First-principles data

| crystal | space group | case | theory | remark | result | experimental value |
|---|---|---|---|---|---|---|
| Sr2CaMoO6 | #225 | at 1.5 GPa | GW (G₀W₀@PBE) | - | theoretical bandgap 3.5 eV | Sr2CaMoO6 (P21/c) at ambient pressure: optical gap = 2.7 eV (at room temperature, from the onset of optical absorption) |
| Heusler MnFe2Al | - | - | PBEsol | not the ground state | magnetization M 0.5 μB/atom | saturation moment per atom = 0.3425 μB (2 K, spontaneous magnetization) |
| RuNiAl4 | I4/mmm | -1% biaxial strain in the (001) plane | PET-OMat-S (machine-learned potential) | - | volume per atom 16 Å³/atom | - |
| Rb2KInF6 | #225 | +2.4% biaxial strain in the (001) plane | r2SCAN | - | volume per atom 20 Å³/atom | unstrained Rb2KInF6 (Fm-3m): volume = 18.78 Å³/atom (298 K, diffraction) |
| Cu | Fm-3m | - | r2SCAN | - | compression modulus 163 GPa | bulk modulus = 140 GPa (293 K, soft) |
| KAgTa2O6 | R32 | - | MACE-MPA-0 (machine-learned potential) | doubtful | volume per atom 13 Å³/atom | - |
| NaLiSbNbS6 | #146 | - | MACE-MPA-0 (machine-learned potential) | - | isotropic shear modulus μ (Hill approximation) 10.81 GPa; isotropic Young's modulus in the Voigt–Reuss–Hill (VRH) scheme 28.44 GPa; C11 66.91 GPa; C12 35.63 GPa; C13 6.55 GPa; C33 31.08 GPa | - |
| ordered Sn0.5Ge0.5Se0.25S0.5Te0.25 | #1 | - | MACE-MPA-0 (machine-learned potential) | - | isotropic shear modulus μ (Hill approximation) 10.48 GPa; isotropic Young's modulus in the Voigt–Reuss–Hill (VRH) scheme 26.43 GPa; highest Gamma-point phonon wavenumber of the calculated cell 252.8 cm⁻¹; energy measured from that of the Pm ordering with an unlike-pair fraction of 67% 1.652 meV atom⁻¹; ν_VRH 0.260; longitudinal sound velocity vl (polycrystalline) 2.539 km s⁻¹ | - |
| Ga2BP3 | #44 | - | HSE06@PBE | - | theoretical bandgap 1.5 eV | - |
| TaWMo2N4 | #156 | - | PBE | doubtful: it includes the strain energy of another functional's geometry | ΔEf -0.5 eV atom⁻¹ | - |
| Li2GeMoO6 | #148 | - | HSE06 | - | theoretical minimum direct band gap 3.843 eV | - |
| Cs3ZnCl5 | #140 | -3% uniaxial strain along [110] | PBEsol | - | unit cell dimension a 8.996 Å; cell parameter along the c axis 14.57 Å; calculated density 3.615 g/cm³; average nearest-neighbor distance ⟨dNN⟩ 2.769 Å; shortest Zn–neighbor distance in the first coordination shell 2.253 Å; maximum first-shell bond length around zinc 2.257 Å | unstrained Cs3ZnCl5 (I4/mcm): a = 9.242, c = 14.493 Å (292 K, diffraction) |